N12 predicts that Li4 O5 U1 in I4/m, No. 87 (+2.25% biaxial strain in (001), no Poisson relaxation) (remark: without LO-TO splitting) has a highest-frequency Γ mode without LO–TO splitting of 707 cm-1.

PET-MAD-S 1.6 (machine-learned potential) gives In4GaP4Bi in R3m an atomic volume of 26.7 Å^3/atom.

PBE0 predicts that Al1 Ga2 N3 in P3m1, No. 156 (+1% equibiaxial strain in (0001)) has a calculated direct gap E_g,dir of 4.453 eV. As measured, Al1 Ga2 N3 (alloy, P63mc) has a band gap of 4.09 eV (film, photoluminescence peak).

PBEsol gives Ge1 Mo2 Si1 V12 in Fm-3, No. 202 a N(E) within ~0.4 eV of E_F of 0.972 states/eV per atom.

rVV10 predicts that C6H5ClN2 in P-1, No. 2 (remark: doubtful) has an average electron effective mass of 6.23 m_0.

PET-OMAD-S (machine-learned potential) gives Nb2Mo2CN3 in P3m1 (at 1.5 GPa) an atomic volume of 10.3 Å^3/atom.

LDA predicts that tetragonal barium tungsten oxide has a calculated bandgap of 4.57 eV.

LDA gives TiVMo2O6 in R3 (remark: doubtful: it includes the strain energy of another functional's geometry) an E_form of -2.59 eV/atom.

rMS-RPBEl gives YFeGa in P4/nmm (-1% biaxial strain in the (110) plane) a N(E) within ~0.2 eV of E_F of 0.587 states/eV per atom, a strain energy of 2.689 meV/atom and a half-trace of the in-plane stress tensor (compression negative) of -1.902 GPa.

r2SCAN+D3(BJ) predicts that ordered Al0.5Ga0.5Se in Cm, No. 8 has an atomic volume of 24.8 Å^3/atom.

BLYP gives a 2D sheet of cadmium diiodide an E_form of -0.64 eV/atom.

r2SCAN gives In7 Te10 in R32, No. 155 (at p = 4.5 GPa) an atomic volume of 32.4 Å^3/atom. Experimentally, In7 Te10 (R32) at ambient pressure has a volume of 35.52 Å³/atom (diffraction).

optPBE-vdW gives Cd5 Hg3 Se6 Te2 in R3m, No. 160 (remark: doubtful: it includes the strain energy of another functional's geometry) an E_form of -0.36 eV/atom.

PBEsol predicts that CsSbSeTe in R3m has a calculated bandgap of 0.74 eV.

PBEsol gives Cd1 Cu2 Si1 Te4 in Aem2, No. 39 an E_form of -0.11 eV/atom.

PBEsol+SOC predicts that vanadium monotelluride in Cmcm, No. 63 (-2% equibiaxial strain in (001)) has a magnetization M of 0.00 Bohr magnetons per atom.